With r²SCAN+U+rVV10, we obtain for AgMnFeCl6 (R3) a ρ of 3.59 g/cm³ and a signed distance to the hull of all other phases (positive above) of 45 meV per atom. Calculations on K4NaAs2 (R-3m) with HSE yield a calculated min. direct gap of 0.35 eV. Calculations on Ta3Ru (Pm-3n) with r²SCAN yield a cell volume per atom of 16.9 A^3/atom. Calculations on Cr2TiTe4 (C2/m) with GGA-PBE yield a formation enthalpy of -0.35 eV/atom. Calculations on Pt3O4F4 (C2/m) with r²SCAN+D4 yield a ρ of 8.89 g/cm³ and a signed distance to the hull of all other phases (positive above) of 62 meV per atom. Calculations on Cs3SrCa2Bi3 (Pmmn) with GGA-PBE yield a formation enthalpy of -0.73 eV/atom. Calculations on Mg4Sb2O9 (P-3c1) with r²SCAN yield a formation enthalpy of -2.38 eV/atom. With r²SCAN, we obtain for Fe2CoB2 (P4/mbm) a net magnetization of 1.25 μB/atom. With r²SCAN, we obtain for magnesium hexafluorozirconate (Imma) a formation enthalpy of -3.88 eV/atom. With r²SCAN, we obtain for KGeOsO5 (C2/c) a net magnetization of 0.00 μB/atom. Calculations on CaEuZr2O6 (Pmn21) with r²SCAN+U, with Eu²⁺ and U = 5 eV yield a r2SCAN+U bandgap with 4f electrons treated as valence of 1.97 eV. Calculations on LiZr3Te6 (R-3) with r²SCAN+rVV10 yield a net magnetization of 0.00 μB/atom. With HSE06+D3, we obtain for lead fluoroberyllate (P2_1) a cell volume per atom of 13.1 A^3/atom. In experiments on PbBeF4 (Pnma), the volume is 12.91 Å³/atom (diffraction). Calculations on Mn2PtGa (I4/mmm) with r²SCAN yield a ρ of 10.67 g/cm³, an energy of cohesion of 4.26 eV/atom and a total density of states (TDOS) at E_F of 0.513 per eV per atom. Calculations on LiBH4S4 (Pc) with HSE yield a calculated min. direct gap of 5.07 eV. With r²SCAN+U, we obtain for LiCo2F6 (C2/c) a site magnetic moment (max.) of 3.13 μ_B, a magnetization of 0.12 T and an energy by which FM order is favored over the best competing order of -50 meV per magnetic atom. With r²SCAN, we obtain for spinel LiNi2O4 (remark: the magnetic order is undecided) a net magnetization of 0.00 μB/atom. Calculations on Be2ReO3(CN)3 (R3) with r²SCAN yield a site magnetic moment (max.) of 0.58 μ_B, a magnetization of 0.00 T and an energy by which FM order is favored over the best competing order of -36 meV per magnetic atom. Calculations on ErNi2B2 (C2/c) (non-spin-polarized) with GGA-PBE yield a ρ of 8.48 g/cm³ and a total density of states (TDOS) at E_F of 0.50 per eV per atom. Calculations on ordered CrTa0.5Nb0.5O4 (Imm2) with GGA-PBEsol yield a formation enthalpy of -2.46 eV/atom. With HSE, we obtain for Pb2MgF6 (Aea2) a calculated min. direct gap of 6.23 eV, a ρ of 7.09 g/cm³ and a signed distance to the hull of all other phases (positive above) of 15 meV per atom. Calculations on CsSbTe2 (R-3m) with r²SCAN+rVV10 yield a formation enthalpy of -0.62 eV/atom. With HSEsol, we obtain for SrH2 (P63/mmc) a cell volume per atom of 13.3 A^3/atom. In the lab, SrH2 (Pnma) shows a volume of 14.93 Å³/atom (293 K, diffraction). With GGA-PBE, we obtain for Rh2TiSn (Fm-3m) a cell volume per atom of 16.0 A^3/atom.